Computed values

| Crystal | Symmetry | Case | Method | Result | measured |
|---|---|---|---|---|---|
| Pb2B2O5 | P1 | (010) surface | r2SCAN meta-GGA | surface energy per unit area 0.51 J/m2 | - |
| rock-salt PbTe | Fm-3m | - | r2SCAN meta-GGA | e-ph coupling parameter for 0.1 doped holes per atom using the r²SCAN functional 0.62; r2SCAN logarithmically averaged phonon energy ħω_log at a doping of 0.1 holes per atom 6.7 meV; superconducting T_c from an anisotropic r2SCAN calculation at a hole concentration of 0.1 per atom 2.1 K; r2SCAN superconducting transition temperature at a doping of 0.1 holes per atom 1.8 K | PbTe (Fm-3m): superconducting temperature = 1.6 K (Tl-doped with 0.5 at.% Na added) |
| YMgGa | P-62m | - | r2SCAN meta-GGA | mean atomic volume 22.4 Å3/atom | volume = 22.47 Å³/atom (293 K, diffraction) |
| HoNi2B2 | C2/c | spin polarization neglected | r2SCAN meta-GGA | mean atomic volume 11.8 Å3/atom | HoNi2B2 (C2/c): volume = 12.08 Å³/atom (diffraction) |
| MgZnSi2P4(110) slab | I-4 | - | r²SCAN+rVV10 | surface energy per unit area 1.05 J/m2 | - |
| V2NiGa | Immm | - | r2SCAN meta-GGA | shear modulus G 71 GPa; modulus of elasticity 184 GPa | - |
| TiVFe6 | P4/mmm | - | r2SCAN meta-GGA | crystal density 7.35 g cm⁻³; signed distance to the hull of all other phases (positive above) 28 meV/atom; E_coh per atom 4.79 eV per atom; density of states at the Fermi level 0.45 per eV per atom | - |
| SnSbTe3 | R3m | - | r²SCAN+rVV10 | magnetic moment per atom 0.00 μ_B/atom | - |